First-principles data

Measurements on CsCl (CsCl structure, Pm-3m) find a Debye temperature of 174 K (calorimetric, near 0 K, low-temperature specific heat). Measurements on CsCl (CsCl type, Pm-3m) find a longitudinal speed of sound of 2.809 km/s (298 K, Hill average from single-crystal constants, ultrasonic pulse) and a transverse speed of sound of 1.576 km/s (293 K, Hill average from single-crystal constants, ultrasonic pulse). Measurements on CsCl (Pm-3m) find a Poisson's ratio of 0.264 (isotropic value compiled from measured elastic data). With PBEsol, we obtain for B1 caesium chloride a Poisson's ratio (Hill average) of 0.304, a longitudinal speed of sound in a polycrystal of 2.645 km/s, a transverse speed of sound in a polycrystal of 1.404 km/s and an elastic Debye temperature of 135.4 K.
Calculations on BaK2GeSSe3 (space group P1) (on the lattice of BaAg2GeSSe3) with r²SCANh yield a computed smallest direct gap of 2.489 eV.
Calculations on SrLi2Au2Al2 (space group No. 166) with PBEsol yield a volume of 20.3 Å³ per atom.
Calculations on Pt4Au3Sn (space group I4/mmm) with HSE06 yield a density of states within about 0.2 eV of the Fermi level of 0.273 states/eV per atom.